With PBE+SOC, we obtain for InGa3As4 [P-43m] a calculated bandgap energy of 0.0 eV. In the lab, In0.25Ga0.75As (alloy, F-43m) shows a band gap of 1.18 eV (film, strained on GaAs, optical measurement).

Calculations on YSi<sub>2</sub>TaO<sub>8</sub> [I-4m2, #119] with r2SCAN yield a calculated bandgap energy of 3.8 eV.

Calculations on MgGeO2 [P4mm] with PBE+D3(BJ) yield a calculated bandgap energy of 1.5 eV.

With LDA, we obtain for a 2D form of PbSb<sub>2</sub>Te<sub>4</sub> a calculated bandgap energy of 0.7 eV.

Calculations on SnCd<sub>2</sub>SeTe<sub>2</sub> [P3m1, #156] with r2SCAN+rVV10 yield a calculated bandgap energy of 0.0 eV.

Calculations on W<sub>2</sub>RuPt [Pmm2, #25] with LDA yield a calculated bandgap energy of 0.0 eV.

Calculations on Si2N2O [Cmc21] (-3% biaxial strain in the (010) plane) with PBEsol yield a calculated bandgap energy of 5.4 eV.

Calculations on InGaN2 [P3m1] with GW (G0W0 from PBE) yield a calculated bandgap energy of 1.0 eV. In the lab, In0.5Ga0.5N (alloy, wurtzite, P63mc) shows a band gap of 1.75 eV (film, 295 K, optical absorption).

Calculations on tetragonal germania (+4.5% shear deformation between [100] and [001]) with HSE06@PBE yield a calculated bandgap energy of 3.0 eV. Experimentally, unstrained GeO2 (rutile, P42/mnm) has a band gap of 4.68 eV.

With LDA, we obtain for VTaGe<sub>2</sub> [Pmm2, #25] a calculated bandgap energy of 0.0 eV.

Calculations on HfZrO<sub>4</sub> (HZO) [Pc, #7] ((001) biaxial strain, ε = -0.5%) with HSE06 yield a calculated bandgap energy of 5.7 eV.

With B3LYP, we obtain for Sc2GaAlO6 [P-6m2] (-0.75% uniaxial strain along [1-100]) a calculated bandgap energy of 5.4 eV.